Calculated properties

With DFT-PBE, we obtain for IrCu (P-6m2) a bulk modulus K of 231 GPa.

With DFT-PBE, we obtain for monoclinic Au3InSb (P2/m) (remark: doubtful: it includes the strain energy of another functional's geometry) an E_form of -0.06 eV/atom.

With DFT (r2SCAN), we obtain for hexagonal InCuSc2O4 (P-6m2) a computed electronic band gap of 0.00 eV.

With DFT-PBE, we obtain for ZrHf3Si4 (Pmm2) (at 3 GPa) a lattice constant a of 3.876 Å, a b-axis lattice constant of 7.619 Å, a lattice constant c of 4.696 Å, a mass per unit volume of 8.850 g/cm^3, a mean nearest-neighbour distance of 2.716 Å and a min. Si–1NN distance of 2.712 Å.

With DFT-PBE, we obtain for monoclinic InAlO3 (Cm) (uniaxial strain ε = -1.5% along [001]) a maximum distance from Al to its first-shell neighbors of 2.058 Å and an avg. transverse strain εT of 0.619 %.

With DFT (r2SCAN), we obtain for Sr2BiTaO6 (R-3) a cell volume per atom of 14.9 Å³/atom.

Calculations on hexagonal BaNbIr6Si4 (P6/mmm) with DFT-PBEsol (remark: doubtful) yield a near-Fermi-level density of states (DOS, window half-width ≈ 0.4 eV) of 0.610 states/eV per atom.

Calculations on monoclinic Y2CdZrO6 (P21/c) (uniaxial strain ε = -1.5% along [100]) with DFT-PBE yield a computed smallest valence-to-conduction band gap at the same k-point of 2.103 eV.

Calculations on hexagonal CaIn2 (P63/mmc) (under biaxial strain of -1.2% in the (0001) plane) with DFT-PBEsol yield a cell volume per atom of 25.5 Å³/atom.

Calculations on trigonal elemental selenium (P3221) with PBE+D3(BJ) yield a cell volume per atom of 24.4 Å³/atom. In experiments on it, the volume is 26.10 Å³/atom (diffraction).

Calculations on hexagonal CdS (cadmium monosulfide) (P63mc) (lattice fixed to that of CdSe) with PET-OMAD-S (machine-learned potential) (remark: without LO-TO splitting) yield a maximum zone-center phonon frequency (no LO-TO splitting) of 245 cm-1. Measurements on CdS (F-43m) find a highest zone-centre phonon of 246 cm⁻¹ (film, 4.1 nm, 100 K, in situ resonant Raman).

Calculations on tetragonal ZrTiO4 (zirconium titanate) (P-4m2) (at p = 4 GPa) with DFT-PBEsol yield a lattice constant a of 3.463 Å, a lattice constant c of 5.094 Å, a mass per unit volume of 5.522 g/cm^3, a mean nearest-neighbour distance of 1.980 Å, a min. Zr–1NN distance of 2.009 Å and a maximum distance from Zr to its first-shell neighbors of 2.009 Å. Experimentally, ZrTiO4 (orthorhombic, Pbcn) at ambient pressure has a density of 5.06 g/cm³.

With PBE+D3(BJ), we obtain for Al4SbP3 (P-43m) a bulk modulus K of 76 GPa.

With DFT (r2SCAN), we obtain for HfSi3C2Ge2 (P3m1) (remark: doubtful: it includes the strain energy of another functional's geometry) an E_form of 0.10 eV/atom.

With DFT-PBE, we obtain for orthorhombic iron diselenide (uniaxial strain ε = +3% along [001]) (remark: doubtful) a softest optical mode frequency at q = 0 (negative if unstable) of 145.1 cm-1.

Calculations on wurtzite InP (P63mc) with DFT (LDA) yield an elastic modulus C33 of 138.4 GPa, an elastic modulus C44 of 27.61 GPa, a Poisson's ratio (Voigt–Reuss–Hill average) of 0.296, an empirical-model Hv of 5.049 GPa, a longitudinal sound speed in the polycrystalline material of 4.869 km s⁻¹ and a polycrystalline shear wave velocity of 2.622 km s⁻¹. In the lab, InP (F-43m) shows a Poisson's ratio of 0.36 and a longitudinal speed of sound of 5.13 km/s. In the lab, InP (zinc blende, F-43m) shows a microindentation hardness of 430 kgf/mm² (20 g load, PMT-3 microhardness tester). In the lab, InP (zincblende, F-43m) shows a transverse speed of sound of 3.1 km/s (300 K).

With DFT-PBEsol, we obtain for orthorhombic Mn2SeTe (C222) (uniaxial strain ε = +2% along [001]) a maximum distance from Te to its first-shell neighbors of 2.650 Å and an avg. transverse strain εT of -0.858 %.

With LAK, we obtain for orthorhombic HfTiB2 (Pmc21) (under biaxial strain of -4.5% in the (001) plane) a computed electronic band gap of 0.00 eV.

With DFT-PBEsol, we obtain for monoclinic Ni4GeSi3 (P21) (at p = 2 GPa) a lattice constant a of 5.187 Å, a b-axis lattice constant of 5.571 Å, a lattice constant c of 6.650 Å, a mass per unit volume of 6.769 g/cm^3, a mean nearest-neighbour distance of 2.273 Å and a min. Ge–1NN distance of 2.319 Å.

Calculations on tetragonal Sn2Pd (I4/mmm) with optB88-vdW yield a computed electronic band gap of 0.00 eV. When Sn2Pd (I41/acd) is measured, the band gap is 0 eV (a metal, no gap).

With DFT (r2SCAN), we obtain for tetragonal SrCaTi2O6 (P4/mmm) an E_form of -3.42 eV/atom.

Calculations on orthorhombic BaSrZr2O6 (Pmm2) with rSCAN (remark: doubtful: it includes the strain energy of another functional's geometry) yield an E_form of -3.61 eV/atom.

With DFT-PBEsol, we obtain for Cd7S5Se2 (R3m) (+2% uniaxial strain along [1-100], other dimensions held) a CBM effective mass of 0.08 mₑ.

Calculations on hexagonal Y2GaAlO6 (P-6m2) (lattice fixed to that of Sc2GaAlO6) with GW (G0W0@PBEsol) yield a computed smallest valence-to-conduction band gap at the same k-point of 5.976 eV.